We ran Stillinger-Weber (force field) on HgS (P63mc) (+0.75% biaxial strain in the (0001) plane) (remark: without LO-TO splitting) and found that its ω_max(Γ) is 347 cm^-1. In the lab, unstrained HgS (cinnabar, P3121) shows a highest zone-centre phonon of 347.6 cm⁻¹ (powder, Raman spectroscopy). We ran vdW-DF-cx on tetragonal CNZr2 (P4/mmm) (uniaxial [100] strain of +2.25%, laterally clamped) (remark: without LO-TO splitting) and found that its ω_max(Γ) is 522 cm^-1. We ran DFT-PBE on quartz (silicon(IV) oxide) (P3221) (+1% axial strain in the [0001] direction) (remark: without LO-TO splitting) and found that its ω_max(Γ) is 1140 cm^-1. Measurements on unstrained SiO2 (P3221) find a highest zone-centre phonon of 1157 cm⁻¹ (1.5 K, infrared reflectivity fit). We ran DFT (LDA) on rhombohedral BiGe2SbTe5 (R3m) (remark: without LO-TO splitting) and found that its ω_max(Γ) is 186 cm^-1.